## Cu4NdP2 [#166]
r2SCAN meta-GGA results
B_0: 124 GPa

## CaN7 [C2/m]
HSE06 hybrid DFT results
calculated E_gap: 0.00 eV

## Mo3V2Te10 [#12]
r2SCAN+D4 results
maximum on-site magnetic moment: 1.06 μB
μ_0M: 0.00 T
spin polarization ratio at the Fermi energy (absolute value): 0.00 %

## Co2MnGe [Imm2]
r2SCAN meta-GGA results
crystal density: 8.37 g/cm3
energy above the lowest-energy combination of other phases: 149 meV atom⁻¹
E_coh per atom: 4.25 eV/atom
total density of states (TDOS) at E_F: 0.50 per eV per atom

## SnAl2MgAs4 [#82]
r2SCAN meta-GGA results
crystal density: 4.12 g/cm3
energy above the lowest-energy combination of other phases: 12 meV atom⁻¹
E_coh per atom: 3.46 eV/atom

## GeIrO4 [#51]
r2SCAN meta-GGA results
crystal density: 9.06 g/cm3
energy above the lowest-energy combination of other phases: 49 meV atom⁻¹
E_coh per atom: 5.06 eV/atom
total density of states (TDOS) at E_F: 0.24 per eV per atom

## TcSn16Zr6CeO48 [#12], pH: 7
a Pourbaix diagram (r2SCAN, with tabulated energies of ions and oxides) results
ΔG_pbx (pH 7, 1.23 V): 0.14 eV/atom
mole fraction of constituent elements other than O and H leached or evolved as gas at 1.23 V, pH 7: 4 %
volume ratio of oxygen-containing solid products to the parent phase at pH 7 and 1.23 V: 0.9

## HgK2GeSe4 [#121]
HSE06 hybrid DFT results
calculated smallest direct gap: 2.43 eV
calculated band gap with SOC: 2.25 eV

## BaPdSi [P213], (410) surface
DFT (PBEsol) results
E_surf: 1.05 J/m^2

## W4KN6 [#187]
a learned potential, on slabs that it relaxed and DFT didn't results
⟨γ⟩_Wulff (MLIP-relaxed slabs, not DFT-relaxed): 1.15 J/m^2
relative area of the predominant {hkl} family on the equilibrium crystal shape (ECS), from MLIP-optimized slabs without DFT reoptimization: 48 %
flatness of the Wulff construction from slabs optimized with a machine-learned interatomic potential and not with DFT: 2.63
Wulff shape elongation (MLIP-relaxed slabs, no DFT relaxation): 1
equilibrium morphology sphericity (slabs optimised by ML potential, not by DFT): 0.81

## Co2SmGe2 [#139]
r2SCAN meta-GGA results
enthalpy of formation: -0.56 eV/atom

## Ti2SrBa2O7 [#139]
HSE06 hybrid DFT results
calculated smallest direct gap: 3.60 eV